Simulation summary

According to PBEsol, NbRuAl2 [P4/mmm] has a volume of 15 Å³/atom.
At the LDA+U+SOC level, tetragonal zinc telluride [P42/mnm, no. 136] shows a volume of 29 Å³/atom. In experiments on ZnTe (F-43m), the volume is 28.08 Å³/atom (diffraction).
According to optB88-vdW, monoclinic Li3AgBr3I [Cm, no. 8] has a volume of 28 Å³/atom.
At the HSE06 level, Au3Ag4 [Immm] shows a volume of 18 Å³/atom.
At the LDA level, tetragonal CaCu2SiS4 [I-42m, no. 121] (+1.6% uniaxial strain along [100]) shows a volume of 19 Å³/atom.
According to optPBE-vdW, monoclinic VPt2Se4Te2 [C2/m, no. 12] has a volume of 24 Å³/atom.
At the SevenNet-0 (machine-learned potential) level, monoclinic ScAsS2 [C2/c, no. 15] (remark: doubtful: it relaxed to a cell whose proportions differ from the given one's by over 8%) shows a volume of 21 Å³/atom.
According to r2SCAN, hexagonal intermetallic TiRuAl2 [P-6m2, no. 187] has a volume of 15 Å³/atom.
At the LDA level, tetragonal indium tin selenide (In2SnSe) [I-42d, no. 122] shows a volume of 32 Å³/atom.
According to SevenNet-0+D3(BJ) (machine-learned potential), cubic lithium zirconium ruthenium phosphide (LiZrRuP) [F-43m, no. 216] has a volume of 14 Å³/atom.
At the HSE06 level, monoclinic SnSi2Ge3 [Cm, no. 8] (+1% biaxial strain in the (001) plane) shows a volume of 24 Å³/atom.
At the SevenNet-l3i5 (machine-learned potential) level, Cu2InAuSn2 [P-4m2] shows a volume of 21 Å³/atom.
At the PET-OMat-S (machine-learned potential) level, Y3IrNi2Al3 [P-62m] shows a volume of 19 Å³/atom.
According to HSE06, CdZnSe2 [R3m] has a volume of 26 Å³/atom.
According to GFN1-xTB (tight binding), orthorhombic InAl3P3As [Pmm2, no. 25] (-0.75% biaxial strain in the (001) plane) has a volume of 22 Å³/atom.
At the r²SCAN+rVV10 level, trigonal strontium iridium phosphide (SrIr2P2) [P3221, no. 154] shows a volume of 18 Å³/atom.
According to HSE06, TiTa5 [P2/m] has a volume of 18 Å³/atom.
According to WC, rhombohedral Ag3NbSe3Te [R3m, no. 160] has a volume of 29 Å³/atom.
According to PBEsol, Sn3GeO8 [Cmmm] has a volume of 11 Å³/atom.
At the LDA level, cubic intermetallic V3Ru [Fm-3m, no. 225] shows a volume of 13 Å³/atom.
According to BEEF-vdW, 1T-palladium diselenide has a volume of 21 Å³/atom. Experiment gives PdSe2 (Pbca) a volume of 21.20 Å³/atom (diffraction).
At the r2SCAN level, cubic sodium yttrium osmium hydride (NaYOsH6) [F-43m, no. 216] shows a volume of 10 Å³/atom.
According to LDA, rhombohedral CsI2Cl [R-3m, no. 166] has a volume of 38 Å³/atom.
At the SCAN+rVV10 level, triclinic lithium sulfide (LiS8) [P-1, no. 2] shows a volume of 21 Å³/atom.
At the PBEsol level, hexagonal dipotassium disulfide [P-6m2, no. 187] shows a volume of 29 Å³/atom.
According to PBEsol, tetragonal copper zinc hafnium sulfide (Cu2ZnHfS4) [I-42m, no. 121] has a volume of 19 Å³/atom.
At the SevenNet-l3i5 (machine-learned potential) level, HfZr2Ta3Mn6 [Cmmm] shows a volume of 16 Å³/atom.
At the r²SCAN+D3(BJ)-ATM level, CuAlO2 [I-42d] shows a volume of 11 Å³/atom. In the lab, CuAlO2 (R-3m) shows a volume of 10.04 Å³/atom (diffraction).
At the WC level, rhombohedral Sb3S2 [R-3m, no. 166] shows a volume of 25 Å³/atom.
According to GFN1-xTB (tight binding), zincblende SiGe (+2.4% biaxial strain in the (111) plane) has a volume of 24 Å³/atom.
At the r2SCAN level, SC16 gallium arsenide (+2.25% biaxial strain in the (111) plane) shows a volume of 22 Å³/atom. In the lab, unstrained GaAs (F-43m) shows a volume of 22.59 Å³/atom (diffraction).
According to HSE06, cubic intermetallic BaSrGa [F-43m, no. 216] has a volume of 43 Å³/atom.